Computed values

Task: estimate the SevenNet-0 (machine-learned potential) result for rhombohedral NiCo$_4$Si$_{10}$ [R$\bar{3}$m] (remark: without LO-TO splitting).
Answer: highest Γ-point phonon frequency 389 cm⁻¹

Q: What does PBE+D4 give for tetragonal ordered HgSe$_{0.5}$Te$_{0.5}$ [P$\bar{4}$m2] (remark: without LO-TO splitting)?
A: The highest Γ-point phonon frequency is 149 cm⁻¹.

Task: estimate the MACE-MPA-0+D3(BJ) (machine-learned potential) result for beta-indium monoselenide (+0.8% biaxial strain in the (0001) plane) (remark: without LO-TO splitting).
Answer: highest Γ-point phonon frequency 218 cm⁻¹
Experimentally, unstrained InSe (P63/mmc) has a highest zone-centre phonon of 227 cm⁻¹ (micro-Raman at room temperature).

Task: estimate the PET-OMAD-S (machine-learned potential) result for rhombohedral HfSiC$_2$ [R3m] (remark: without LO-TO splitting).
Answer: highest Γ-point phonon frequency 771 cm⁻¹